Q: What does r2SCAN meta-GGA give for tetragonal Cs2SeCl4Br2 in I4/mmm, #139 ((001)-plane biaxial strain: +3%)?
A: The static k value is 7.

Task: estimate the r2SCAN meta-GGA result for ZrCu5Ga in P4/mmm.
Answer: formation energy from the elements 0.1 eV/atom

Task: estimate the PET-OMat-S (machine-learned potential) result for Sn2AsS in R-3m (-1.2% uniaxial strain along [11-20]).
Answer: wavenumber of the lowest-lying optical phonon at the Brillouin zone centre (negative if imaginary) 27.06 1/cm

Task: estimate the DFT (PBEsol) result for cubic titanium trialuminide (shear strain of +3% between the [110] and [001] directions).
Answer: wavenumber of the lowest-lying optical phonon at the Brillouin zone centre (negative if imaginary) 258.2 1/cm

Task: estimate the DFT-LDA result for rhombohedral ZnPb4S2Te3 in R3m, #160.
Answer: electron effective mass m* 0.86 mₑ

Q: What does DFT-LDA give for monoclinic SrZnGa2O5 in C2, #5?
A: The directionally averaged hole effective mass (harmonic mean) is 2.352 mₑ.

Q: What does DFT (PBEsol) give for MgFeF6 in R-3 (+0.8% biaxial strain in the (0001) plane) (remark: doubtful: two programs disagree under PBEsol)?
A: The atomic volume is 13 Å3/atom.

Q: What does SCAN give for GaAl2B2N5 in Imm2 (remark: doubtful)?
A: The directionally averaged hole effective mass (harmonic mean) is 0.683 mₑ.

Q: What does r2SCAN meta-GGA give for monoclinic Hf2NbVN2 in Pm, #6?
A: The ρ is 10.81 g/cm³, the average distance from each atom to its closest neighbor is 2.119 Å, the cell length a is 4.923 Å, the unit-cell edge length b is 3.049 Å, the lattice parameter c is 5.413 Å and the β (conventional cell) is 91.88 degrees.

Task: estimate the PET-OMat-S (machine-learned potential) result for BeZnPb2P2As2 in P1.
Answer: polycrystalline shear modulus in the Voigt-Reuss-Hill approximation 31.13 GPa, aggregate Young's modulus Y (VRH) 78.65 GPa, Hill-averaged Poisson ratio 0.263, longitudinal sound speed in the polycrystalline material 4.016 km s⁻¹, S-wave velocity of the polycrystalline material 2.276 km s⁻¹ and Debye temperature ΘD from the average sound velocity 260.5 K

Q: What does DFT (PBEsol) give for rhombohedral MgZnSc4O8 in R3m, #160?
A: The B0 is 161 GPa.

Task: estimate the PET-OMat-S (machine-learned potential) result for rhombohedral HgGa4As4Te in R3m, #160.
Answer: wavenumber of the lowest-lying optical phonon at the Brillouin zone centre (negative if imaginary) 18.52 1/cm

Task: estimate the PET-MAD-S 1.6 (machine-learned potential) result for monoclinic Na6AsPS8 in Pm, #6.
Answer: S-wave velocity of the polycrystalline material 1.607 km s⁻¹ and Debye temperature ΘD from the average sound velocity 182.2 K

Task: estimate the r2SCAN+rVV10 result for tetragonal AgNi2AlO4 in I-42m, #121 ((110)-plane biaxial strain: +1.2%).
Answer: highest spin moment of any atom 1.624 μB, E(ε) − E(0) -43.95 meV/atom and ⟨σ∥⟩ (tension positive) -3.740 GPa

Task: estimate the WC result for rhombohedral cadmium cyanamide (CdCN2) in R-3m, #166.
Answer: density of electronic states g(E) within roughly 0.2 eV on either side of the Fermi level 0.150 states/eV per atom and mean magnitude of the group velocity on the Fermi surface 3.494 10⁵ m/s

Experimentally, Zn2SiO4 (willemite, R-3) has a band gap of 5.4 eV.
Q: What does rSCAN give for tetragonal zinc silicate (Zn2SiO4) in I-42m, #121?
A: The calculated minimum direct energy gap is 3.788 eV.

Task: estimate the DFT (PBEsol) result for cubic HfHgCu4 in F-43m, #216.
Answer: polycrystalline shear modulus in the Voigt-Reuss-Hill approximation 76.91 GPa, aggregate Young's modulus Y (VRH) 198.8 GPa, elastic stiffness constant C11 245.6 GPa, elastic stiffness constant C12 116.5 GPa, elastic stiffness constant C44 86.46 GPa and Hill-averaged Poisson ratio 0.292

Q: What does DFT (PBEsol) give for cubic Ca4Au4BiSb3 in P-43m, #215 (remark: without LO-TO splitting)?
A: The ω_max(Γ) is 207 1/cm.

Experiment gives Mg2Y (P63/mmc) a formation enthalpy of -36.01 kJ/mol (calorimetry).
Task: estimate the mBEEF result for cubic Mg2Y in Fd-3m, #227.
Answer: formation energy from the elements -0.1 eV/atom

Q: What does RPA@PBEsol give for cubic MnRhCoSi in F-43m, #216 (remark: doubtful: it includes the strain energy of another functional's geometry)?
A: The formation energy from the elements is -0.5 eV/atom.

Q: What does rMS-RPBEl give for tetragonal Ta2Ru in I4/mmm, #139?
A: The atomic volume is 16 Å3/atom.

Q: What does mBJ give for MgHg3SSe2Te in Cm (-2.4% biaxial strain in the (100) plane)?
A: The calculated energy band gap is 1.0 eV.

Task: estimate the DFT (PBEsol) result for hexagonal Ru3Ni in P-6m2, #187.
Answer: density of electronic states g(E) within roughly 0.2 eV on either side of the Fermi level 0.959 states/eV per atom, mean magnitude of the group velocity on the Fermi surface 4.042 10⁵ m/s, polycrystalline shear modulus in the Voigt-Reuss-Hill approximation 161.9 GPa, aggregate Young's modulus Y (VRH) 413.2 GPa, elastic stiffness constant C11 561.2 GPa and elastic stiffness constant C12 196.2 GPa

Q: What does rVV10 give for orthorhombic TaWV2S8 in Pmm2, #25?
A: The wavenumber of the lowest-lying optical phonon at the Brillouin zone centre (negative if imaginary) is 22.67 1/cm.

Task: estimate the HSE06 hybrid DFT result for tetragonal ordered Hf0.5Zr1.5Zn in P4mm, #99 (in the unit cell of HfZr3Cu2).
Answer: wavenumber of the lowest-lying optical phonon at the Brillouin zone centre (negative if imaginary) 86.31 1/cm

Task: estimate the DFT (PBEsol) result for rhombohedral Ta2TiWC3 in R3m, #160 (remark: without LO-TO splitting).
Answer: ω_max(Γ) 699 1/cm

Q: What does PET-OMat-S (machine-learned potential) give for tetragonal ordered Hf1.5Zr0.5Sn in P-4m2, #115 ((001)-plane biaxial strain: -0.5%)?
A: The E(ε) − E(0) is 0.284 meV/atom and the ⟨σ∥⟩ (tension positive) is -0.392 GPa.

Q: What does WC give for trigonal ZrHfMo in P3m1, #156?
A: The formation energy from the elements is 0.0 eV/atom.

Task: estimate the rev-vdW-DF2 result for 1T-HfSe2 in P-3m1.
Answer: atomic volume 25 Å3/atom

Q: What does DFT (PBEsol) give for cubic ZrNbAl4 in F-43m, #216?
A: The density of electronic states g(E) within roughly 0.2 eV on either side of the Fermi level is 0.394 states/eV per atom, the polycrystalline shear modulus in the Voigt-Reuss-Hill approximation is 96.02 GPa, the aggregate Young's modulus Y (VRH) is 232.3 GPa, the elastic stiffness constant C11 is 269.8 GPa, the elastic stiffness constant C12 is 64.99 GPa and the elastic stiffness constant C44 is 91.98 GPa.

Task: estimate the DFT-LDA result for rhombohedral Ge2Se3 in R-3m, #166 (remark: without LO-TO splitting).
Answer: ω_max(Γ) 258 1/cm

Q: What does EAM (force field) give for Ti3MoCuNi in I4/mmm (+2% biaxial strain in the (110) plane, other dimensions held) (remark: without LO-TO splitting)?
A: The ω_max(Γ) is 268 1/cm.